First-principles data

K2MnF6 (Fm-3m), Cs substituting for K, 1 in 8
functional: GW (G0W0 from HSE06)
computed maximum bandgap in the neighbourhood of the Fermi energy: 8.400 eV
computed energy of the lowest unoccupied state relative to the highest occupied state: 8.400 eV

AlBAs2 (P-4m2, No. 115), Sn at the B position, 1-in-8 replacement
functional: HSE06
computed maximum bandgap in the neighbourhood of the Fermi energy: 1.043 eV
computed energy of the lowest unoccupied state relative to the highest occupied state: 0.000 eV

BaTiP2S8 (P-3, No. 147), As at the P position, 1-in-6 replacement
functional: evGW0@PBEsol
computed maximum bandgap in the neighbourhood of the Fermi energy: 1.849 eV
computed energy of the lowest unoccupied state relative to the highest occupied state: 1.849 eV

zinc-blende cadmium sulphide (F-43m, No. 216), Re at the Cd position, 1-in-16 replacement
functional: HSE06
computed maximum bandgap in the neighbourhood of the Fermi energy: 1.475 eV
computed energy of the lowest unoccupied state relative to the highest occupied state: 0.000 eV
measured: undoped CdS (sphalerite, F-43m): band gap = 2.4 eV

STO (Imma, No. 74)
functional: HSE06
computed maximum bandgap in the neighbourhood of the Fermi energy: 3.367 eV
computed energy of the lowest unoccupied state relative to the highest occupied state: 3.367 eV
measured: SrTiO3 (cubic perovskite, Pm-3m): band gap = 3.2 eV

ordered Ga0.25Al0.75P0.5As0.5 (Cmm2, No. 35)
functional: OFR2
computed maximum bandgap in the neighbourhood of the Fermi energy: 1.408 eV
computed energy of the lowest unoccupied state relative to the highest occupied state: 1.408 eV

ordered PbS0.75Se0.25 (P2/m, No. 10), neutral Se on the S site (site 1 of 3), 32-atom simulation cell
functional: HSE06
computed maximum bandgap in the neighbourhood of the Fermi energy: 0.680 eV
computed energy of the lowest unoccupied state relative to the highest occupied state: 0.680 eV

epsilon-gallium(II) selenide, Cd at the Se position (site 2 of 2), 1-in-16 replacement
functional: rVV10
computed maximum bandgap in the neighbourhood of the Fermi energy: 0.259 eV
computed energy of the lowest unoccupied state relative to the highest occupied state: 0.000 eV
measured: undoped GaSe (P-6m2): band gap = 2.0 eV (300 K)

CuInHf2O6 (R3)
functional: HSE06+D3(BJ)
computed maximum bandgap in the neighbourhood of the Fermi energy: 2.907 eV
computed energy of the lowest unoccupied state relative to the highest occupied state: 2.907 eV

ScInF4 (C2/c, No. 15), Tl at the In position, 1-in-6 replacement
functional: DD-RSH-CAM
computed maximum bandgap in the neighbourhood of the Fermi energy: 4.908 eV
computed energy of the lowest unoccupied state relative to the highest occupied state: 4.908 eV

ordered In0.125Ga0.25Al0.625As (Cm, No. 8)
functional: evGW0@r2SCAN
computed maximum bandgap in the neighbourhood of the Fermi energy: 1.801 eV
computed energy of the lowest unoccupied state relative to the highest occupied state: 1.801 eV

BaLaAgS3 (Cmcm, No. 63), Cl at the S position (5-fold site), 1-in-18 replacement
functional: HSE06
computed maximum bandgap in the neighbourhood of the Fermi energy: 2.549 eV
computed energy of the lowest unoccupied state relative to the highest occupied state: 0.000 eV